DFT results

- scandium indium oxide (ScIn3O6) (Cm): PW91 E_form -2.03 eV per atom
- copper beryllium arsenide (CuBe2As2) (P-3m1): MACE-MPA-0 (machine-learned potential) E_form 0.06 eV per atom
- HfGeO4 (P-421m): SevenNet-0 (machine-learned potential) E_form -2.55 eV per atom
- B4 MgSe: r2SCAN E_form -1.48 eV per atom; vs experiment: MgSe (Fm-3m): formation enthalpy -293 kJ/mol (powder, tabulated experimental enthalpy)
- Be2Tm2Cr5B2 (C2/m): PBE E_form 0.09 eV per atom
- scandium bismuth manganese oxide (ScBiMn2O6) (R3): PBE+U E_form -2.35 eV per atom
- Ge4Sb2BrI (Cm): PBEsol E_form -0.05 eV per atom
- HfAu2 intermetallic (I4/mmm): revPBE E_form -0.53 eV per atom